Calculated properties

With GAM, we obtain for BaY [P-6m2] a volume per atom of 44.0 Å^3/atom.
With mBEEF, we obtain for Ba2SrO3 [Cmcm] a volume per atom of 19.6 Å^3/atom.
With GGA-PBEsol, we obtain for Mo3Ge2Sn [P3m1] a mean density of states in a window of roughly ±0.4 eV centred on E_F of 0.832 states/eV per atom, a spin polarisation in the vicinity of the Fermi level of 0.71 % and a largest single-site spin moment (m_max) of 0.787 μ_B.
Calculations on CsLuCdBr6 [P312] with GGA-PBEsol yield a Voigt–Reuss–Hill shear modulus of 4.67 GPa, an isotropic Young's modulus in the Voigt–Reuss–Hill (VRH) scheme of 12.52 GPa, an elastic constant C11 of 24.41 GPa, an elastic constant C12 of 12.02 GPa and an elastic constant C13 of 9.85 GPa.
With GGA-PBEsol, we obtain for LiMgP [R-3m] a low-frequency dielectric constant of 11.4.
Calculations on NbAg4 [I4/m] (biaxial ε_∥ = -2%, (001) plane) with r²SCAN yield a volume per atom of 17.0 Å^3/atom.
With HISS, we obtain for Cs4Cu3Ag [Pmm2] (biaxial ε_∥ = +2%, (001) plane) a volume per atom of 44.1 Å^3/atom.
Calculations on CsRbHOCl [P1] (-0.75% biaxial strain in the (001) plane) with DFT-LDA yield a computed direct band gap of 2.982 eV.
Calculations on K2Li2SnTe4 [Fmm2] (+3.6% biaxial strain parallel to (001), zero out-of-plane strain) with MACE-MPA-0+D3(BJ) (machine-learned potential) yield a total energy per atom referenced to zero strain of 11.43 meV atom⁻¹ and a mean in-plane stress (negative in compression) of 1.531 GPa.
With r²SCAN, we obtain for chalcopyrite AgGaSe2 [I-42d] (remark: without LO-TO splitting) an ω_max(Γ) of 240 1/cm. Experimentally, it has a highest zone-centre phonon of 254.8 cm⁻¹ (Raman scattering).
With r²SCAN, we obtain for Ni3AgAu2In6 [R-3] (+4.5% biaxial strain parallel to (0001), zero out-of-plane strain) a frequency of the lowest Γ-point optical mode (negative values denote imaginary frequencies) of 55.80 1/cm.
Calculations on Ti3Os [Immm] with DFT-LDA yield a mean density of states in a window of roughly ±0.2 eV centred on E_F of 1.133 states/eV per atom and an avg. Fermi velocity v_F of 2.645 10⁵ m/s.
With optB88-vdW, we obtain for ScTi [Pmma] (remark: doubtful: it includes the strain energy of another functional's geometry) an alloy formation energy referenced to the P63/mmc phases of titanium and scandium of 64.34 meV atom⁻¹.
Calculations on InGeCrF6 [P3] (uniaxial strain ∥ [11-20]: +1.5%, transverse dimensions constant) with DFT-LDA yield a net magnetization of 0.33 μB per atom.
With GGA-PBEsol, we obtain for CdZnSSe [P3m1] (-2.4% biaxial strain in the (0001) plane) a total energy per atom referenced to zero strain of 9.539 meV atom⁻¹ and a mean in-plane stress (negative in compression) of -2.762 GPa.
With MACE-MPA-0 (machine-learned potential), we obtain for TaIrCoAl [R3m] (biaxial ε_∥ = -1%, (110) plane) a largest normal-mode wavenumber at the simulation cell's Brillouin-zone center of 301.3 1/cm, a total energy per atom referenced to zero strain of 3.026 meV atom⁻¹ and a mean in-plane stress (negative in compression) of -3.522 GPa.